Computed values

| formula | symmetry | case | functional | remark | result | experiment |
|---|---|---|---|---|---|---|
| NiAu3In | I4mm | - | DFT (r2SCAN) | - | cell volume per atom 16.9 Å³/atom | - |
| Mn3Fe2Ni2 | No. 44 | - | hybrid DFT (HSE06) | - | magnetic moment per atom 2.61 μ_B/atom | - |
| PrTeCl | No. 129 | - | hybrid DFT (HSE06) | - | theoretical VBM–CBM gap 0.94 eV | - |
| hexagonal Ge2Bi2Te5 | P-3m1 | -2.4% biaxial strain in the (0001) plane | DFT (r2SCAN) | - | conduction-band effective mass 0.16 m₀ | - |
| ordered Mg0.5Hg0.5Se0.5Te0.5 | No. 25 | with the lattice vectors of CdHgSeTe | PET-OMat-S (machine-learned potential) | without LO-TO splitting | ω_max(Γ) 235 1/cm | - |
| CaCuFeGe2 | No. 119 | (001) in-plane biaxial strain of +1.2% | DFT-PBEsol | not the ground state | N(E) within ~0.2 eV of EF 0.677 states/eV per atom; near-EF spin polarization -31.73 %; largest local magnetic moment (spin contribution) 2.010 μB; total energy per atom referenced to zero strain 1.429 meV atom⁻¹; ⟨σ∥⟩ (tension positive) 1.362 GPa | - |
| C5H8Te3 | No. 15 | - | HSE06+D3 | - | lattice constant a 11.90 angstrom; lattice constant b 8.662 angstrom; cell length c 9.932 angstrom; mass density 2.972 g cm⁻³; mean nearest-neighbour (NN) spacing 1.328 angstrom; ∠(a, c) of the conventional cell 100.0 deg | - |
| Pb2Ca2Sb2Se | No. 139 | - | SevenNet-0 (machine-learned potential) | doubtful: it relaxed to a cell whose proportions differ from the given one's by over 8% | E_form -0.54 eV/atom | - |
| SrGeH6 | No. 225 | - | r2SCAN-L | - | cell volume per atom 16.1 Å³/atom | - |
| antiperovskite Sr3SnO | - | under +3% shear between [110] and [001] | WC | - | total energy per atom referenced to zero strain 3.028 meV atom⁻¹; σ_shear 1.228 GPa | - |
| Fe3Pt2 | No. 194 | - | DFT (r2SCAN) | doubtful: it includes the strain energy of another functional's geometry | E_form 0.19 eV/atom | - |
| La2NiO4 | No. 139 | - | GAM | - | largest local magnetic moment (spin contribution) 1.269 μB | La2NiO4 (P42/ncm): ordered moment = 1.7 μB (for Ni, roughly) |
| beta-GaS | No. 194 | - | rev-vdW-DF2 | - | cell volume per atom 21.7 Å³/atom | volume = 21.57 Å³/atom (diffraction) |
| In5GaP2As4 | P4mm | - | TM | doubtful: it includes the strain energy of another functional's geometry | E_form -0.03 eV/atom | - |
| ordered Cd0.25Hg0.25Zn0.5Se0.125S0.875 | No. 6 | under +4.5% shear between [010] and [001] | hybrid DFT (HSE06) | - | theoretical VBM–CBM gap 1.72 eV | - |
| IrGe4 | No. 152 | +2% [11-20] uniaxial strain, lateral dimensions fixed | r2SCAN+SOC | - | theoretical VBM–CBM gap 0.00 eV | - |